Calculated properties

Ni₂PtCuAl₂ (P4̄m2), under an applied pressure of 5 GPa
functional: DFT (PBEsol)
density of electronic states g(E) within roughly 0.2 eV on either side of the Fermi level: 0.600 states/eV per atom

Ge₃Si₅C₅Sn₃ (P3m1)
functional: vdW-DF
density of electronic states g(E) within roughly 0.4 eV on either side of the Fermi level: 0.147 states/eV per atom

CeTi2Ga2Sb (P4mm)
functional: DFT (PBE)
lattice parameter a: 4.091 angstrom
unit-cell parameter c: 7.756 angstrom
mass per unit volume: 6.358 g/cc
average nearest-neighbor distance: 2.790 angstrom
smallest first-neighbour distance of antimony: 2.928 angstrom
longest center-to-vertex distance in the Sb coordination polyhedron: 3.100 angstrom

ordered W₀.₅Mo₀.₅STe, sheet
functional: HSE06 hybrid DFT
computed energy band gap: 1.56 eV

MnFePtCo₉ (P3m1)
functional: DFT (PBEsol)
density of electronic states g(E) within roughly 0.4 eV on either side of the Fermi level: 1.357 states/eV per atom
spin polarisation of the electronic states near the Fermi level: -29.24 %
max. atomic spin moment ms: 2.560 μ_B

NaLiMg2Pd2H6 (P-3m1)
functional: PET-OMat-S (machine-learned potential)
remark: without LO-TO splitting
maximum zone-center phonon frequency (no LO-TO splitting): 1874 cm⁻¹

ScGa₃O₆ (P3̄m1), using the ScIn₃O₆ cell parameters
functional: r2SCAN+rVV10
computed minimum direct energy gap: 1.427 eV

PbGa (I4̄m2)
functional: PET-MAD-S 1.6 (machine-learned potential)
mean atomic volume: 26.0 Å^3/atom

Na₂PdC₂ (P3̄m1)
functional: DFT (PBEsol)
remark: without LO-TO splitting
maximum zone-center phonon frequency (no LO-TO splitting): 1845 cm⁻¹
observed: highest zone-centre phonon = 1862 cm⁻¹ (powder, Raman)

ordered Ga₀.₆Al₀.₄P₀.₂As₀.₈ (R3m)
functional: TPSS
remark: doubtful: it includes the strain energy of another functional's geometry
enthalpy of formation: -0.41 eV atom⁻¹

ordered Hf₀.₅Zr₀.₅S₂ (P2/m), biaxial ε∥ = -1%, (100) plane
functional: PBE+D3(BJ)
remark: without LO-TO splitting
maximum zone-center phonon frequency (no LO-TO splitting): 331 cm⁻¹

ordered GeS₀.₂₅Se₀.₅Te₀.₂₅ (Pm)
functional: rev-vdW-DF2
mean atomic volume: 24.3 Å^3/atom

ordered In₀.₅Al₀.₅As₀.₅Sb₀.₅ (Pmm2)
functional: PET-OMat-S (machine-learned potential)
softest optical mode frequency at q = 0 (negative if unstable): 58.51 cm⁻¹

ordered Hf₀.₅Zr₀.₅N (P4/nmm), biaxial ε∥ = -1.2%, (110) plane
functional: DFT (PBEsol)
density of electronic states g(E) within roughly 0.4 eV on either side of the Fermi level: 0.298 states/eV per atom
energy difference ΔE with respect to the unstrained lattice: 7.258 meV/atom
mean in-plane stress (negative in compression): -8.435 GPa

Na₂NiF₆ (Fm3̄m)
functional: CHGNet 0.3.0 (machine-learned potential)
mean atomic volume: 12.3 Å^3/atom

InSbSeTe₂, sheet
functional: DFT (PBE)
softest optical mode frequency at q = 0 (negative if unstable): 21.18 cm⁻¹

PbCdS2 (R3m)
functional: PET-OMat-S (machine-learned potential)
mean atomic volume: 30.8 Å^3/atom

Pd5Ga3 (Pbam)
functional: DFT (PBE)
density of electronic states g(E) within roughly 0.4 eV on either side of the Fermi level: 0.322 states/eV per atom

ordered Sn₀.₇₅Si₀.₂₅O₂ (C2/m), using the Ge₃SiO₈ cell parameters
functional: DFT (PBE)
static εr: 12.0

ordered Ba₀.₅Sr₀.₅ZrO₃ (P4/mmm), ε = +1.6% along [100], all other strain components zero
functional: DFT (PBE)
remark: doubtful: the result may have an error that comes from the set-up or the analysis
conduction-band effective mass: 0.48 m_0

titanium orthosilicate (Cmmm)
functional: DFT (PBE)
computed energy band gap: 1.16 eV

rutile (titanium(IV) oxide), biaxial ε∥ = +0.5%, (001) plane
functional: DFT (PBEsol)
remark: without LO-TO splitting
maximum zone-center phonon frequency (no LO-TO splitting): 785 cm⁻¹
observed: unstrained TiO2 (rutile, P42/mnm): highest zone-centre phonon = 826 cm⁻¹ (B2g, highest Raman-active mode)

Na₃CaBiSe₄ (P4̄3m)
functional: DFT (PBE)
remark: doubtful
directionally averaged hole effective mass (harmonic mean): 1.409 m_0

TiSnS (P3m1)
functional: DFT (PBEsol)
mean atomic volume: 19.0 Å^3/atom

LiCo₄PBi₂ (P4/mmm)
functional: DFT (PBEsol)
mean atomic volume: 18.9 Å^3/atom

In₃P₂Sb (Imm2)
functional: BLYP
bulk modulus: 41 GPa

B2 CuPd (Pm-3m), -2% biaxial strain in the (001) plane
functional: DFT (PBEsol)
mass per unit volume: 10.90 g/cc
average nearest-neighbor distance: 2.564 angstrom
smallest first-neighbour distance of palladium: 2.564 angstrom
longest center-to-vertex distance in the Pd coordination polyhedron: 2.564 angstrom
(001) out-of-plane strain: 3.659 %

MoReSTe₃ (P3m1), under an applied pressure of 2 GPa
functional: DFT-LDA
computed energy band gap: 0.00 eV

TaWTe₄, sheet
functional: LDA+SOC
vacuum work function: 5.07 eV

ordered NbTe₁.₅Se₀.₅ (P3m1)
functional: PBE+D3(BJ)
density of electronic states g(E) within roughly 0.2 eV on either side of the Fermi level: 0.852 states/eV per atom

L12 FeNi₃ (Pm3̄m), under uniaxial strain of +1% in the [001] direction
functional: DFT (PBEsol)
remark: doubtful
average electron speed at the Fermi level: 3.257 10⁵ m/s

HfTa2Nb2C5 (Cm)
functional: PET-OMAD-S (machine-learned potential)
remark: without LO-TO splitting
maximum zone-center phonon frequency (no LO-TO splitting): 658 cm⁻¹